First-principles data

When I substituting for Te (next to 3 V) in WVS2Te2 (P3m1) (1 in 8) is calculated with LDA (remark: doubtful: it includes the strain energy of another functional's geometry), the energy of substitution is -0.52 eV. We ran GGA-PBEsol on the (112̄0) face of Al₃Ga₂AsSb₄ (R3m) (4.3 Å thick film) and found that its nearest-neighbor distance averaged over all atoms is 2.555 Å, its vertical distance between the film's topmost and bottommost nuclei is 2.854 Å and its minimum atomic pair distance r_min is 2.410 Å. When a 2D slab of GeCr₂SiSe₆ (R3) (2L) is calculated with LDA, the magnetic moment is 0.60 μB/atom. We ran GGA-PBE on a neutral Cu-on-Sn antisite defect (Cu_Sn) in stannite SnZnCu₂Se₄ (32-atom cell, chemical potentials of the pure elements) and found that its E_f is 1.15 eV. We ran PBE+D3 on a 2D slab of Sb₂Te₃ (R3̄m) (2L) and found that its cleavage energy Ecl is 0.37 J m-2. We ran PW91 on the (010) face of demicheleite-(I) (BiSI) (4.2 Å thick film) (remark: doubtful: it includes the strain energy of another functional's geometry) and found that its specific surface energy is 0.13 J m-2. We ran r2SCAN+D3(BJ) on Mg₃TeSe₂ (Cmc2₁) and found that its formation energy referenced to the P63mc phases of MgTe and MgSe is 7.891 meV/atom. When the (100) face of rutile TiO₂ (P4₂/mnm) (4.6 Å thick film) is calculated with optB86b-vdW, the E_vac − E_VBM is 8.15 eV. Experiment gives TiO2 (P42/mnm) an ionisation energy of 7.36 eV (single crystal, (001) face, photoelectron spectroscopy). We ran GGA-PBE on the (001) surface of ZrOS (P213) (5.7 Å film) and found that its calculated Eg is 2.34 eV. When a (311) film of Au (about 12 Å thick, with Al for the outermost Au) is calculated with GGA-PBE, the nearest-neighbor distance averaged over all atoms is 2.703 Å, the vertical height h between the lowest and highest atoms is 10.43 Å and the separation between a replacement atom and the closest atom in the rest of the thin film is 2.568 Å. We ran r²SCAN on Zn substituting for Cu in lautite (CuAsS) (Pnma) (12.5% Zn) and found that its cell parameter a is 11.35 Å, its b-axis lattice constant is 3.877 Å, its c-axis lattice parameter is 5.326 Å, its doped-site bond distance d_avg, averaged over the 4 nearest neighbours is 2.388 Å and its relative change in mean atomic volume is 1.296 %. When the (101̄0) face of wurtzite BeO (P6₃mc) (18.7 Å thick film) is calculated with HSE06@PBE, the calculated Eg is 7.38 eV. In the lab, bulk BeO (P63mc) shows a band gap of 10.5 eV.